tetragonal HfNi₄S₄ [No. 121], -0.5% biaxial strain parallel to (110) by PBEsol => volume 16.0 Å³ per atom
monoclinic CoCu₇ [No. 10] by EAM (force field) => volume 11.7 Å³ per atom
orthorhombic Ga₂HfMg₂Rh₂Zr [No. 42] by BEEF-vdW => volume 17.9 Å³ per atom
OZn, +1.2% biaxial strain parallel to (10-10) by HSE06 => volume 12.2 Å³ per atom [measured: unstrained OZn (P63mc): volume = 11.80 Å³/atom (diffraction)]
tetragonal CoTi₂ [No. 139], +1.2% axial strain in the [110] direction by HSE03 => volume 14.9 Å³ per atom [measured: unstrained CoTi2 (Fd-3m): volume = 12.70 Å³/atom (diffraction)]
orthorhombic PtRuV₂ [No. 65] by PBEsol => volume 13.5 Å³ per atom
orthorhombic Co₃FePd₃ [No. 44], P = 12 GPa by MACE-MPA-0 (machine-learned potential) => volume 12.5 Å³ per atom
cubic perovskite BaBiO₃, P = 16 GPa by LDA => volume 14.6 Å³ per atom [measured: BaBiO3 (C2/m) at ambient pressure: volume = 16.51 Å³/atom (diffraction)]
Hf2SnO [Fdd2], at 4 GPa by r2SCAN => volume 17.7 Å³ per atom
tetragonal BaO₆SrTi₂ [No. 123], +0.8% biaxial strain parallel to (001) by rigid-ion Morse (force field) => volume 12.5 Å³ per atom
Sr5Te4Se [C2/m] by MACE-MPA-0 (machine-learned potential) => volume 36.6 Å³ per atom
LaSnO [P4/nmm] by MACE-MPA-0 (machine-learned potential) => volume 23.1 Å³ per atom
cubic Mn₃Pt [No. 223] by LAK => volume 16.0 Å³ per atom [measured: Mn3Pt (Pm-3m): volume = 14.08 Å³/atom (diffraction)]
monoclinic CuO₈S₂Zn [No. 12] by r2SCAN => volume 11.1 Å³ per atom
monoclinic Fe₂NbPd₈ [No. 12] by r2SCAN => volume 14.7 Å³ per atom
monoclinic Ca₂CuF₈ [No. 12], +3% biaxial strain parallel to (010) by r2SCAN => volume 13.5 Å³ per atom